Simulation summary

1. Ba3Ga3Si2NbO14 (space group No. 150): HSE06@PBE computed smallest direct gap 5.690 eV
2. Ba2SiVS6 (space group No. 164): GGA-PBE density of states within about 0.2 eV of the Fermi level 0.398 states/eV per atom
3. alpha-Si3N4: HSE06@PBE computed band gap 6.13 eV; vs measured: optical gap = 5.6 eV (powder, diffuse reflectance edge)
4. HfSiO4 (space group No. 216), -2.25% (001) biaxial strain: GGA-PBE energy relative to the unstrained cell 5.745 meV/atom, mean in-plane stress, positive in tension -1.692 GPa
5. YSc2InN4 (space group I4/mmm): PET-MAD-S 1.6 (machine-learned potential) elastic constant C44 127.2 GPa, Poisson's ratio (Hill average) 0.225, longitudinal speed of sound in a polycrystal 7.731 km/s, transverse speed of sound in a polycrystal 4.607 km/s, elastic Debye temperature 652.9 K
6. NaAs (space group No. 19), external pressure of 2 GPa: GGA-PBEsol lattice constant a 5.796 Å, density 3.645 g/cm³, mean distance to the nearest neighbour 2.653 Å, shortest distance from Na to its first shell of neighbours 2.854 Å, longest distance from Na to its first shell of neighbours 3.191 Å, change in volume -6.572 %
7. B2 AlRu: LDA (remark: without LO-TO splitting) highest zone-center phonon frequency 325 cm-1
8. NbZrN2 (space group No. 2): GGA-PBE density of states within about 0.4 eV of the Fermi level 0.357 states/eV per atom